MgCdSe<sub>2</sub> (Pmn2<sub>1</sub>), (100) face, thickness t = 8.5 Å / PBEsol+D3(BJ) / conduction band minimum below the vacuum level: 4.08 eV
BiSbTe<sub>3</sub> (P2/m), atomically thin sheet, layer count 2 / HSE06@PBE / conduction band minimum below the vacuum level: 4.15 eV
LiMgH3 (R3c), (11-20) surface, 5.0 Å film / HSE06 hybrid DFT / conduction band minimum below the vacuum level: 1.91 eV
MgSiN<sub>2</sub> (R3m), (11-20) face, thickness t = 6.2 Å / HSE06@PBE / conduction band minimum below the vacuum level: 2.86 eV
NaLuS<sub>2</sub> (R-3m), (11-20) face, thickness t = 3.9 Å / DFT (PBE) / conduction band minimum below the vacuum level: 2.36 eV
corundum-type In<sub>2</sub>O<sub>3</sub>, (10-11) face, thickness t = 4.6 Å / DFT (PBEsol) / conduction band minimum below the vacuum level: 5.00 eV [measured: In2O3 (Ia-3): electron affinity = 4.5 eV]
Ga2InP2As (Imm2), (010) surface, 18.0 Å film / DFT (PBEsol) / conduction band minimum below the vacuum level: 4.47 eV
rutile TiO<sub>2</sub> (P4<sub>2</sub>/mnm), (110) face, thickness t = 12.9 Å / DFT-LDA / conduction band minimum below the vacuum level: 5.62 eV [measured: TiO2 (rutile, P42/mnm): electron affinity = 4 eV (single crystal, derived from Au barrier height, assuming effective mass 9 m0, Au Schottky barrier)]
LaNbO<sub>4</sub> (I4<sub>1</sub>/a), (001) face, thickness t = 5.8 Å / DFT (PBEsol) / conduction band minimum below the vacuum level: 2.63 eV
scheelite-type NaO<sub>4</sub>I, (001) face, thickness t = 11.4 Å / HSEsol / conduction band minimum below the vacuum level: 5.57 eV
Sc<sub>2</sub>Te<sub>3</sub> (R-3m), atomically thin sheet, 1-layer slab / vdW-DF-cx / conduction band minimum below the vacuum level: 4.76 eV
orthorhombic GeSe, atomically thin sheet, layer count 3 / DFT-LDA / conduction band minimum below the vacuum level: 3.93 eV [measured: GeSe (Pnma): electron affinity = 4.27 eV (ionisation energy less the band gap)]
GeSiO<sub>4</sub> (I4<sub>1</sub>md), (110) face, thickness t = 4.3 Å / DFT (PBEsol) / conduction band minimum below the vacuum level: 5.58 eV
β-Si<sub>3</sub>N<sub>4</sub>, (0001) face, thickness t = 5.8 Å / DFT-LDA / conduction band minimum below the vacuum level: 4.11 eV [measured: Si3N4 (amorphous): electron affinity = 2 eV]
SnGeO<sub>4</sub> (Cmmm), (100) face, thickness t = 12.9 Å / WC / conduction band minimum below the vacuum level: 7.44 eV
wurtzite ZnTe (P6<sub>3</sub>mc), (11-20) face, thickness t = 8.5 Å / DFT (PBEsol) / conduction band minimum below the vacuum level: 3.22 eV [measured: ZnTe (zincblende, F-43m): electron affinity = 3.53 eV (300 K)]
ferroelectric orthorhombic ZrO<sub>2</sub>, (100) face, thickness t = 8.0 Å / DFT (PBE) / conduction band minimum below the vacuum level: 3.42 eV [measured: ZrO2 (phase not stated): electron affinity = 2.07 eV]
HfTiO<sub>4</sub> (C2/m), (001) face, thickness t = 21.6 Å / DFT (PBEsol) / conduction band minimum below the vacuum level: 3.63 eV
3C-SiC, (110) face, H-terminated 12.4 Å slab / HSE06 hybrid DFT / conduction band minimum below the vacuum level: 2.95 eV
NaBeAs (P63/mmc), (11-20) surface, 5.7 Å film / LAK / conduction band minimum below the vacuum level: 3.09 eV
GaNbO<sub>4</sub> (I-4m2), (100) face, thickness t = 7.6 Å / HSE06@PBE / conduction band minimum below the vacuum level: 3.50 eV
NaLiSiH<sub>6</sub> (F-43m), (110) face, thickness t = 7.5 Å / DFT-LDA / conduction band minimum below the vacuum level: 3.11 eV
Li<sub>3</sub>Ga<sub>2</sub>AlO<sub>6</sub> (C2/m), (010) face, thickness t = 8.6 Å / DFT (PBEsol) / conduction band minimum below the vacuum level: 3.12 eV
KInTe<sub>2</sub> (I4/mcm), (101) face, thickness t = 11.3 Å / SCAN / conduction band minimum below the vacuum level: 3.50 eV
Al<sub>5</sub>P<sub>4</sub>As (R3m), (11-20) face, thickness t = 7.9 Å / LAK / conduction band minimum below the vacuum level: 4.11 eV
RbKCl<sub>2</sub> (R-3m), (11-20) face, thickness t = 9.0 Å / PBE0@PBE / conduction band minimum below the vacuum level: 0.85 eV
Sn<sub>2</sub>GeSi (C2/m), (110) face, H-terminated 6.1 Å slab / DFT (PBE) / conduction band minimum below the vacuum level: 3.58 eV
InGaO<sub>3</sub> (R-3), (0001) face, thickness t = 9.4 Å / DFT (PBEsol) / conduction band minimum below the vacuum level: 4.51 eV
SnPtS<sub>2</sub>Se<sub>2</sub> (C2/m), atomically thin sheet, layer count 3 / DFT-LDA / conduction band minimum below the vacuum level: 5.20 eV
CaBe<sub>2</sub>As<sub>2</sub> (P-3m1), (11-20) face, thickness t = 5.8 Å / HSE06@PBE / conduction band minimum below the vacuum level: 3.10 eV
MgZnSe<sub>2</sub> (P3m1), (11-20) face, thickness t = 4.1 Å / DFT (PBE) / conduction band minimum below the vacuum level: 3.27 eV
SbBr<sub>3</sub> (C2/m), atomically thin sheet, layer count 2 / vdW-DF / conduction band minimum below the vacuum level: 4.71 eV